Calculated properties

[HSE03] Sr2TiZrO6 [P4/mmm], on the lattice of Sr2TiRuO6: calculated band gap = 3.74 eV
[PBE] Ba4PbHf5O15 [P4/mmm]: ΔHf = -3.24 eV atom⁻¹
[PBEsol] intermetallic TiVCu3Cd3 [P4mm, No. 99], on the lattice of TiVCu3In3: net magnetic moment μ = 0.10 Bohr magnetons per atom
[r2SCAN] intermetallic SrPb3 [Pm-3m, No. 221], -2% biaxial strain in the (001) plane: average volume per atom = 30.8 Å3/atom; vs lab value: unstrained SrPb3 (P4/mmm): volume 30.84 Å³/atom (diffraction)
[PBE0] geikielite (magnesium titanate) [R-3, No. 148], at 9 GPa: calculated band gap = 6.10 eV; vs lab value: MgTiO3 (R-3) at ambient pressure: band gap 3.7 eV (298 K)
[GW (G0W0 from PBE)] rock-salt sodium bromide [Fm-3m, No. 225]: calculated lowest direct band-gap energy E_dir = 6.557 eV; vs lab value: band gap 7.1 eV
[HSE06@PBE] cubic cesium antimonide [Fm-3m, No. 225], -2.4% uniaxial strain along [110]: calculated lowest direct band-gap energy E_dir = 1.781 eV; vs lab value: unstrained Cs3Sb (alloy, Fd-3m): band gap 1.6 eV (300 K)
[PBE] RuCo2NiSi8 [Cm], +2.25% shear strain between [010] and [001]: avg. NN distance rNN = 2.326 Å, distance from nickel to the closest atom in its first coordination shell = 2.343 Å, largest Ni–ligand distance in the first coordination shell = 2.395 Å